| Formula | Space group | System | Functional | Remark | Result | lab value |
|---|---|---|---|---|---|---|
| hexagonal molybdenum mononitride | P6$_3$/mmc | - | GGA-PBEsol | - | lowest optical phonon at the zone centre (negative if imaginary) 116.0 cm⁻¹ | - |
| rhombohedral PbSi$_4$C$_5$ | R3m | -3.6% biaxial strain in the (0001) plane | PET-OMat-S (machine-learned potential) | without LO-TO splitting | highest zone-center phonon frequency 918 cm-1 | - |
| trigonal In$_2$GaP$_3$ (indium gallium phosphide) | P3m1 | - | GGA-PBEsol | - | elastic constant C33 141.1 GPa; elastic constant C44 32.33 GPa | - |
| diamond-cubic germanium | - | - | r²SCAN | - | volume 22.9 Å³/atom | volume = 22.63 Å³/atom (diffraction) |
| cubic BaSrRuHfO$_6$ | F-43m | - | GGA-PBE | - | net magnetic moment 0.20 μB/atom | - |
| tetragonal Mn$_3$Fe$_3$GaGe (manganese iron gallium germanide) | P4mm | +1.5% biaxial strain in the (001) plane | r²SCAN | - | density of states within about 0.2 eV of the Fermi level 0.784 states/eV per atom; spin polarisation near the Fermi level -68.22 %; largest spin moment on one atom 3.043 μB | - |
| TaNbP2 | Imm2 | -1% biaxial strain in the (010) plane | HSEsol | - | theoretical band gap 0.00 eV | - |
| rhombohedral ScInBi$_2$O$_6$ (scandium indium bismuth oxide) | R3 | +6.75% shear strain between [0001] and [11-20] | GGA-PBE | - | energy relative to the unstrained cell 7.569 meV/atom; shear stress 2.452 GPa | - |
| cubic ordered Sn$_{0.25}$Si$_{0.75}$C | P-43m | at 8 GPa | PBEsol+SOC | - | theoretical smallest direct gap 1.769 eV | - |
| trigonal Ir-Co-Ni compound IrCo$_2$Ni | P3m1 | - | r²SCAN | - | net magnetic moment 1.27 μB/atom | - |
| monoclinic VZr$_4$Ti$_3$Si$_8$ (vanadium zirconium titanium silicide) | Pm | - | MACE-MPA-0 (machine-learned potential) | - | bulk modulus 147 GPa | - |
| trigonal AlBP$_2$ | P3m1 | - | GGA-PBE | - | volume 16.3 Å³/atom | - |
| orthorhombic YIrC$_2$ (yttrium iridium carbide) | Amm2 | - | GGA-PBE | - | formation energy -0.35 eV/atom | - |
| full-Heusler MnPd$_2$Ge | - | - | PW91 | - | net magnetic moment 1.01 μB/atom | saturation moment per atom = 0.8 μB |
| HgBiSe$_2$S | - | two-dimensional (2D) nanosheet | GGA-PBEsol | - | mean electron effective mass 0.38 m_e | - |
| CuSn2ZnO4 | Imm2 | at 3 GPa | LDA | - | net magnetic moment 0.00 μB/atom | - |
| rhombohedral ordered Ge$_{1.5}$Si$_{1.5}$N$_4$ | R3 | -1.5% biaxial strain in the (0001) plane | GGA-PBEsol | doubtful | hole mass (harmonic mean over directions) 1.264 m_e | - |
| Ba2H3NO6 | P-62m | +1% uniaxial strain along [0001] | PBE+D4 | - | energy relative to the unstrained cell 0.346 meV/atom; uniaxial stress, positive in tension 0.801 GPa | - |
| D022 vanadium trialuminide | - | +1.2% biaxial strain in the (001) plane | GGA-PBEsol | without LO-TO splitting | highest zone-center phonon frequency 373 cm-1 | - |
| trigonal NbMoSSe$_3$ | P3m1 | - | rev-vdW-DF2 | - | formation energy -0.86 eV/atom | - |
| monoclinic In$_5$AlAs$_6$ (indium aluminum arsenide) | Cm | - | HSE06+D3(BJ) | - | theoretical band gap 0.72 eV | - |
| Sn4SSeTe2 | P2/m, monoclinic | -3% equibiaxial strain in (001) | PET-OMAD-S (machine-learned potential) | - | volume 27.3 Å³/atom | - |
| α-MnTe | P63/mmc | - | LDA | doubtful | density of states within about 0.2 eV of the Fermi level 0.284 states/eV per atom | - |
| orthorhombic CoNiB (cobalt nickel boride) | Fmmm | -3.6% biaxial strain in the (100) plane | SevenNet-0 (machine-learned potential) | - | volume 8.5 Å³/atom | - |
| rhombohedral Al$_2$NP | R3m | -0.8% uniaxial strain along [1-100] | r²SCAN | - | lattice constant c 17.39 Å; density 2.746 g/cm³; mean distance to the nearest neighbour 2.022 Å; shortest distance from Al to its first shell of neighbours 1.897 Å; longest distance from Al to its first shell of neighbours 2.068 Å; mean transverse strain 0.191 % | - |
| rhombohedral Ga$_3$Al$_2$P$_3$As$_2$ | R3m | +3% shear strain between [0001] and [1-100] | GGA-PBEsol | - | mean distance to the nearest neighbour 2.381 Å; shortest distance from Al to its first shell of neighbours 2.367 Å; longest distance from Al to its first shell of neighbours 2.432 Å | - |
| tetragonal Sr$_2$TiRuO$_6$ (strontium titanium ruthenium oxide) | I4/m | -2% biaxial strain in the (110) plane | GGA-PBE | - | volume 11.9 Å³/atom | - |
| β-Ti$_3$Au | - | - | r²SCAN | - | density of states within about 0.2 eV of the Fermi level 0.895 states/eV per atom | - |
| Heusler ZrCu2Al | Fm-3m | - | PET-OMat-S (machine-learned potential) | - | volume 15.2 Å³/atom | - |
| cubic silver(I) iodide | F-43m | - | GGA-PBEsol | without LO-TO splitting | highest zone-center phonon frequency 107 cm-1 | AgI (P63mc): highest zone-centre phonon = 112 cm⁻¹ (nanostructure, Raman scattering) |
| BaCaLuAsO6 | P42/mmc | - | PBE+D3 | - | mean electron effective mass 0.36 m_e | - |
| hcp technetium | P6$_3$/mmc | at 10 GPa | GGA-PBEsol | - | density of states within about 0.2 eV of the Fermi level 0.966 states/eV per atom; mean Fermi velocity 5.576 10⁵ m/s; melting point 2742 K | Tc (hexagonal, P63/mmc) at ambient pressure: melting point = 2157 °C, or 2430 K |